First-principles data

[r²SCAN] MnNiSn (Cmcm): ΔHf = -0.2 eV/atom
[r²SCAN] HfTiMoO7 (Cmcm, No. 63): net magnetic moment μ = 0.0 μ_B/atom
[r²SCAN] Li5Ge3Sb (Amm2, No. 38): density ρ = 3.95 g/cm^3, energy above the convex hull of competing phases = 254 meV atom⁻¹, cohesive energy = 2.66 eV/atom, N(EF) = 0.28 per eV per atom
[HSE06] Rb4B6Sb11 (F23, No. 196): calculated lowest direct bandgap = 1.05 eV, density ρ = 4.02 g/cm^3, energy above the convex hull of competing phases = 8 meV atom⁻¹
[HSE06] θ-Al2O3 (C2/m, No. 12): calculated lowest direct bandgap = 6.88 eV; vs lab value: Al2O3 (α, R-3c): band gap = 8.7 eV (single crystal)
[r²SCAN+rVV10] Li2HgSiSe4 (Pmn21): bulk elastic modulus = 38 GPa
[r²SCAN+rVV10] Hg2GeTe4 (I-42m, No. 121): density ρ = 6.87 g/cm^3, energy above the convex hull of competing phases = 24 meV atom⁻¹, cohesive energy = 2.33 eV/atom
[Meep, on r²SCAN] antiperovskite Mg3BiN, gap: own, wavelength: 365, period: 100, width: 30, height: 150: WGP ER (λ = 365 nm) = 58.4 dB, optical transmission through the wire-grid polarizer (WGP) at 365 nm = 57 %
[r²SCAN] AgZn3 (P63/mmc, No. 194): average volume per atom = 15 Å^3/atom
[GGA-PBEsol] LuMgHf2N4 (Imma, No. 74): average volume per atom = 12 Å^3/atom
[r²SCAN] Ac3Os (R-3c, No. 167), wavelength: 633, thickness: 10: lowest plasma energy Ep over electric-field directions = 2.25 eV, ratio of the second-largest to the largest principal plasma energy = 0.82, power reflection coefficient at 633 nm = 51 %, localised surface plasmon Q factor (−ε1/ε2) for 633 nm light = 0.00, CIELAB lightness = 78, CIELAB a* = -2
[r²SCAN] Mo4ReSi3 (I4/mcm, No. 140), (101) surface: WF = 4.6 eV
[r²SCAN+U with the gap of HSE06, with independent particles] LiCuO2 (I41/amd, No. 141): imaginary refractive index k of the film at 365 nm = 2.96, optical constant n of the film at a wavelength of 365 nm = 2.57
[r²SCAN] KH (P63/mmc, No. 194): average volume per atom = 23 Å^3/atom; vs lab value: KH (Fm-3m): volume = 23.15 Å³/atom (diffraction)
[r²SCAN] MoBO3 (P-62c, No. 190): net magnetic moment μ = 0.0 μ_B/atom
[GGA-PBEsol] InIrS3 (I41/amd, No. 141): net magnetic moment μ = 0.0 μ_B/atom
[r²SCAN+rVV10] AgMg2AlSe4 (I-42m, No. 121), (101) surface: E_surf = 0.6 J/m²
[r²SCAN+U] Ag2NiGeO4 (P2/m, No. 10): average volume per atom = 12 Å^3/atom
[r²SCAN+U] 2H-CuAlO2 (P63/mmc), temperature: 300: c-axis lattice thermal conductivity at room temperature from the Boltzmann transport equation with r2SCAN+U = 77.17 W/(m·K); vs lab value: CuAlO2 (delafossite, R-3m): thermal conductivity = 3.5 W/(m K) (298 K, bulk material)
[HSE06] YAl3C3 (P63/mmc, No. 194): ΔHf = -0.4 eV/atom
[HSE06] α-CuGaO2: calculated bandgap energy = 2.5 eV; vs lab value: band gap = 2.55 eV (powder, optical absorption)
[HSE06] Cu2Ti3Nb2O12 (P-1, No. 2), no spin: ΔHf = -2.6 eV/atom
[anisotropic Eliashberg theory in r²SCAN] Li2Pd2H3 (P4/mmm, No. 123), spin-orbit: if heavy: r2SCAN superconducting critical temperature from the anisotropic Eliashberg equations with any spin–orbit coupling (SOC) correction applied = 10.1 K
[an independent-particle absorption spectrum (r²SCAN+rVV10, shifted to HSE06's gap)] Cs6Cd6Te11 (P1, No. 1), gap: HSE06, wavelength: 589, thickness: 500: calculated absorption onset relative to the band gap = 0.29 eV, optical constant n at 589 nm = 2.59, optical anisotropy Δn (589 nm) = 0.255